Simulation summary

When HfTiN2 [P63/mmc] is calculated with DFT (PBEsol), the cell volume per atom is 10.5 Å^3/atom.
We ran DFT (r2SCAN) on Zr8OsRu [P-1] and found that its cell volume per atom is 20.8 Å^3/atom.
When WTi₂VC₄ [C2/m, monoclinic] is calculated with DFT (PBEsol), the cell volume per atom is 9.7 Å^3/atom.
Experiment gives BaNiO3 (P63/mmc) a volume of 13.20 Å³/atom (diffraction). We ran PBEsol+U on hexagonal perovskite barium nickelate and found that its cell volume per atom is 12.6 Å^3/atom.
Experimentally, TiO2 (P21/c) has a volume of 8.68 Å³/atom (diffraction). We ran MACE-MPA-0 (machine-learned potential) on baddeleyite-type titania [P2₁/c, monoclinic] and found that its cell volume per atom is 10.0 Å^3/atom.
When neptunium triiodide [P6₃/m, hexagonal] is calculated with DFT (PBEsol) (remark: not the ground state), the cell volume per atom is 35.8 Å^3/atom.
When MgRh4Ge6 [I-42m] is calculated with DFT (r2SCAN), the cell volume per atom is 17.1 Å^3/atom.
When RbLiCdS₂ [C2/m, monoclinic] is calculated with PET-OMAD-S (machine-learned potential), the cell volume per atom is 25.2 Å^3/atom.
When RhPtNiAl3 [P4mm] is calculated with DFT (PBEsol), the cell volume per atom is 13.1 Å^3/atom.
We ran SevenNet-l3i5 (machine-learned potential) on W2Co2NiRh [C2] and found that its cell volume per atom is 13.1 Å^3/atom.
We ran PET-MAD-S 1.6 (machine-learned potential) on CuAgIn4Sb2Se4 [C222] and found that its cell volume per atom is 29.0 Å^3/atom.
When Ir₄P₅N₃ [P1, triclinic] is calculated with DFT-LDA, the cell volume per atom is 12.5 Å^3/atom.
We ran HSE12 on HfRhZn₂ [Cmm2, orthorhombic] and found that its cell volume per atom is 16.1 Å^3/atom.
We ran DFT (r2SCAN) on HgZnS2 [Pmc21] and found that its cell volume per atom is 22.5 Å^3/atom.
When Li4PtO4 [I4/m] is calculated with MACE-MPA-0 (machine-learned potential), the cell volume per atom is 10.9 Å^3/atom.
Experimentally, NiS2 (Pa-3) has a volume of 15.24 Å³/atom (135 K, diffraction). We ran DFT (r2SCAN) on nickel disulfide [Pnnm, orthorhombic] and found that its cell volume per atom is 14.9 Å^3/atom.
When InRhBr₆ [C2, monoclinic] is calculated with r2SCAN+D3(BJ), the cell volume per atom is 28.7 Å^3/atom.
When ordered In₀.₈Al₀.₂P₀.₄Sb₀.₆ [Cm, monoclinic] is calculated with SevenNet-l3i5 (machine-learned potential), the cell volume per atom is 30.8 Å^3/atom.
Experimentally, GeSe (Pnma) has a volume of 22.91 Å³/atom (diffraction). We ran HSE12s on germanium monoselenide [P6₃/mmc, hexagonal] and found that its cell volume per atom is 22.5 Å^3/atom.
We ran DFT (PBEsol) on TaNb₃Mo [P1̄, triclinic] and found that its cell volume per atom is 17.1 Å^3/atom.
When TiSnPtSe₆ [P312, trigonal] is calculated with r2SCAN+rVV10, the cell volume per atom is 24.3 Å^3/atom.
When TlCO2H [Pnna] is calculated with SevenNet-l3i5 (machine-learned potential), the cell volume per atom is 17.9 Å^3/atom.
When ordered HgSe₀.₅S₀.₅ [Cm, monoclinic] is calculated with DFT (PBEsol), the cell volume per atom is 27.1 Å^3/atom.
We ran DFT (PBEsol) on YZrTiNi₉ [R3m, rhombohedral] and found that its cell volume per atom is 12.8 Å^3/atom.